PBE gives CdSnSeTe (space group P3m1) a theoretical density of 5.244 g/cm³, an average distance from each atom to its closest neighbor of 2.805 Å, a unit-cell edge length a of 4.947 Å, a length of lattice vector c of 6.539 Å and a mean distance d$_{avg}$ of the 4 nearest atoms from the Sn site of 2.908 Å.
LDA (VWN) gives ordered Mg$_{0.5}$Zn$_{0.5}$Cu$_3$ (space group P4/mmm) a DOS near E$_F$ (about ±0.2 eV) of 0.290 states/eV per atom.
r²SCAN gives YP (yttrium monophosphide) (space group P6$_3$/mmc) (remark: doubtful: it includes the strain energy of another functional's geometry) a total energy with respect to the NaCl-type structure of 246.5 meV/atom.
MACE-MPA-0 (machine-learned potential) predicts that SrTiO3 (space group P4mm) has a volume per atom of 12.3 Å³ per atom. Measurements on SrTiO3 (Pm-3m) find a volume of 11.91 Å³/atom (diffraction).
PBE predicts that the Cd-Bi compound Cd$_2$Bi (space group P6$_3$/mmc) (at 6 GPa) (remark: doubtful) has a DOS near E$_F$ (about ±0.2 eV) of 0.445 states/eV per atom.
PBEsol+D3(BJ) gives MgAl2SiO6 (space group P-3m1) (+3% biaxial strain in the (0001) plane) a volume per atom of 10.0 Å³ per atom.
PBEsol predicts that Mo2CoNiSi2 (space group R-3m) (-0.75% uniaxial strain along [11-20]) has a calculated bandgap of 0.00 eV.
PBE+D3(BJ) gives the mercury lead telluride HgPbTe$_2$ (space group P4/mmm) (remark: doubtful: it includes the strain energy of another functional's geometry) a formation energy per atom of -0.18 eV per atom.
PBE gives the manganese silver gallium silicide Mn$_2$Ag$_4$GaSi (space group R$\bar{3}$m) a formation energy per atom of 0.18 eV per atom.
PET-OMat-S+D3(BJ) (machine-learned potential) gives MgZn$_2$S$_2$Se (space group P3m1) a volume per atom of 21.5 Å³ per atom.
r²SCAN predicts that Sr3HfTi2O9 (space group P4/mmm) (+2.4% uniaxial strain along [001], other dimensions held) has a calculated bandgap of 2.11 eV.
PBEsol predicts that a nanosheet of BiSb$_5$Se$_3$Te$_6$ (uniaxial Δa/a$_0$ = +1.5%, with a the shortest lattice vector) has a unit-cell edge length a of 4.237 Å, a unit cell dimension b of 21.65 Å, an average distance from each atom to its closest neighbor of 2.971 Å, a vertical height h between the lowest and highest atoms of 7.065 Å, a shortest Se nearest-neighbour distance of 2.989 Å and a maximum distance from Se to its first-shell neighbors of 3.047 Å.
RPBE predicts that B2 YRh (space group Pm-3m) (remark: doubtful) has a DOS near E$_F$ (about ±0.2 eV) of 0.559 states/eV per atom and a ⟨v$_F$⟩ of 4.807 10⁵ m/s.
PBE+D3 gives Al3PAs2 (space group P3m1) (+1.5% shear strain between [11-20] and [0001]) a reciprocal of the direction-averaged inverse hole effective mass of 0.275 m_0.
rev-vdW-DF2 gives the molybdenum tin sulfide MoSn$_2$S$_6$ (space group C2/m) (-1.2% biaxial strain parallel to (001)) a unit-cell edge length a of 12.87 Å, a unit cell dimension b of 3.488 Å, a length of lattice vector c of 8.618 Å, a theoretical density of 4.591 g/cm³, an average distance from each atom to its closest neighbor of 2.481 Å and a shortest Sn nearest-neighbour distance of 2.546 Å.
MS2 gives SnO2 (space group P6222) (at 4 GPa) (remark: doubtful) a reciprocal of the direction-averaged inverse hole effective mass of 8.961 m_0.
LAK gives NiAs-type molybdenum mononitride (space group P6$_3$/mmc) a DOS near E$_F$ (about ±0.2 eV) of 0.479 states/eV per atom and a ⟨v$_F$⟩ of 6.850 10⁵ m/s.
HSE06@PBE predicts that ordered GaP$_{0.5}$As$_{0.5}$ (space group Cm) ([001] axis strained by +1.6%, remaining dimensions unchanged) has a calculated bandgap of 1.67 eV. In the lab, unstrained GaP0.5As0.5 (alloy, F-43m) shows a band gap of 2.0 eV (300 K).
PBE+D3(BJ) gives ZrCl$_4$ (zirconium(IV) chloride) (space group P2/c) (-3.6% biaxial strain parallel to (001)) a maximum distance from Zr to its first-shell neighbors of 2.664 Å.
PBEsol gives spinel iron(II) chromite (+1% biaxial strain parallel to (001)) a largest local spin magnetic moment μ$_{spin}$ of 3.031 μB, an E$_{strain}$ of 1.574 meV/atom and an average in-plane stress (tensile positive) of 2.429 GPa.
PBE gives the barium lead zirconium oxide BaPbZr$_2$O$_6$ (space group Cm) a formation energy per atom of -2.89 eV per atom.
PBEsol gives the barium scandium niobium oxide Ba$_2$ScNbO$_6$ (space group Amm2) a volume per atom of 13.9 Å³ per atom.
PBE gives the lithium iron fluoride Li$_4$FeF$_7$ (space group F$\bar{4}$3m) a calculated bandgap of 1.69 eV.
PBE gives the hafnium vanadium iron silicide Hf$_6$V$_8$Fe$_8$Si$_7$ (space group Fm$\bar{3}$m) a net spin moment of 0.00 μB/atom.
PBE+D3(BJ) predicts that SnSb (tin antimonide) (space group P4/mmm) (+1.5% uniaxial strain parallel to [110]) (remark: doubtful) has a ⟨v$_F$⟩ of 11.87 10⁵ m/s.
PBEsol predicts that the Mn-Fe-Pt-Ni compound MnFePtNi$_9$ (space group P4mm) (sheared by +3% between the [001] and [110] axes) has an average distance from each atom to its closest neighbor of 2.450 Å, a shortest Mn nearest-neighbour distance of 2.454 Å and a maximum distance from Mn to its first-shell neighbors of 2.521 Å.
PBE gives the nickel thallium boride Ni$_9$Tl$_5$B$_4$ (space group P6/mmm) a largest local spin magnetic moment μ$_{spin}$ of 0.000 μB.
PBE predicts that MnBi$_2$Se$_2$Te$_2$ (space group R3m) (-1% biaxial strain parallel to (0001)) has a largest local spin magnetic moment μ$_{spin}$ of 4.337 μB.
optB88-vdW gives HfSi$_4$C$_5$ (space group P3m1) an electron effective mass of 0.65 m_0.
PBE+D3(BJ) gives ScTaSb2Cl2 (space group P2/m) (at 6 GPa) a maximum distance from Cl to its first-shell neighbors of 2.513 Å and a change in cell volume of -10.31 %.
PET-OMat-S (machine-learned potential) predicts that hexagonal antiperovskite SbBa$_3$N (space group P6$_3$/mmc) has a volume per atom of 34.6 Å³ per atom.
LAK predicts that the zirconium niobium molybdenum nitride ZrNb$_2$MoN$_4$ (space group Cm) (+1% biaxial strain parallel to (100)) has a DOS near E$_F$ (about ±0.2 eV) of 0.217 states/eV per atom.